## stishovite (SiO2), (110) surface, 15.0 Å thick film
r2SCAN meta-GGA results
computed band gap: 4.53 eV
experiment: bulk SiO2 (P42/mnm): optical gap 8.75 eV (single crystal, 290 K, optical absorption threshold)

## YCo5 (P6/mmm)
r2SCAN meta-GGA results
magnetic moment: 1.29 μB/atom
experiment: net moment 1.4 μB/atom (at 4 K, by SQUID magnetometry, on a single crystal)

## CoNiCu2 (Pmm2)
DFT-LDA results
magnetic moment: 0.47 μB/atom

## ordered Hf0.25Zr0.75O2 (Immm), (010) surface, 10.4 Å thick film
r2SCAN meta-GGA results
surface energy: 1.26 J/m2

## HfTiSi4 (Amm2)
vdW-DF results
density of states within about 0.4 eV of the Fermi level: 0.274 states/eV per atom

## willemite-II Si3N4 (I-43d), neutral native nitrogen interstitial, 28-atom supercell, N-rich conditions
DFT (PBEsol) results
formation energy: 4.71 eV

## Hf2TiVO8 (Pm), fluorine replacing oxygen (site 3 of 8), 1 in every 16 substituted
DFT (PBEsol) results
net spin moment of the cell: 3 μB
largest spin moment on one atom: 1.101 μB

## In3Ga3SbAs5 (Cm)
DFT (PBEsol) results
shear modulus (Hill average): 30.38 GPa
Young's modulus (Hill average): 77.58 GPa
highest zone-centre vibration of the computed cell: 242.6 cm⁻¹
energy of mixing from InGaSb2 and InGaAs2 in the R3m structure: -4.906 meV/atom
Poisson's ratio (Hill average): 0.277
Vickers hardness (empirical estimate): 4.587 GPa

## WPO5 (P4/nmm)
r2SCAN meta-GGA results
volume: 11.4 Å³/atom
experiment: WPO5 (Pna21): volume 13.67 Å³/atom (diffraction)

## WO2, slab model of the (100) surface, roughly 10 Å in thickness, outermost O sites occupied by S
DFT (PBEsol) results
work function: 4.79 eV

## Ba2S3 (I41md), (110) surface, 4.3 Å thick film
DFT (PBE) results
electron affinity: 2.47 eV

## NbSi2C3 (I-4m2)
r2SCAN meta-GGA results
lattice constant a: 3.166 Å
lattice constant c: 13.96 Å

## K6ZnS4 (P63mc)
HSE06 hybrid DFT results
computed widest gap near the Fermi level: 3.077 eV
computed gap between filled and empty levels: 3.077 eV

## inverse spinel MgGa2O4 (Imma), zinc replacing gallium (4-fold site), 1 in every 16 substituted
r2SCAN meta-GGA results
computed widest gap near the Fermi level: 3.289 eV
computed gap between filled and empty levels: 0.000 eV

## LiZnSb (F-43m)
DFT (PBEsol) results
volume: 20.9 Å³/atom

## MgCdAsCl (P3m1)
DFT (PBEsol) results
volume: 27.6 Å³/atom

## HfTa2O6 (P-3m1), (10-10) surface, 9.4 Å thick film
r2SCAN meta-GGA results
computed band gap: 0.00 eV

## wurtzite CdS (P63mc), (11-20) surface, 8.4 Å film
DFT (PBE) results
mean distance to the nearest neighbour: 2.500 Å
distance between the film's outermost nuclei: 6.589 Å
shortest distance between two atoms: 2.471 Å

## Li2HfO3 (C2/m), niobium replacing hafnium, 16.7% Nb-doped
DFT-LDA results
remark: doubtful
net spin moment of the cell: 0.925 μB
largest spin moment on one atom: 0.543 μB

## Ba2TiRuO6 (P4/mmm), hydrogen replacing oxygen (next to 1 Ru and 1 Ti), 16.7% H-doped
DFT (PBEsol) results
density of states within about 0.4 eV of the Fermi level: 0.292 states/eV per atom
spin polarisation near the Fermi level: -7.50 %
net spin moment of the cell: 0.405 μB
largest spin moment on one atom: 0.283 μB

## Ge2BiSbTe5 (Cm)
PET-OMAD-S (machine-learned potential) results
volume: 30.6 Å³/atom

## Cs2ZrPAs (Immm), (100) surface, 10.4 Å thick film
DFT-LDA results
work function: 3.07 eV

## MnZn5Se6 (Pmm2)
optB88-vdW+U results
largest spin moment on one atom: 4.522 μB

## NiAs-type MnSe
DFT (PBE) results
largest spin moment on one atom: 4.052 μB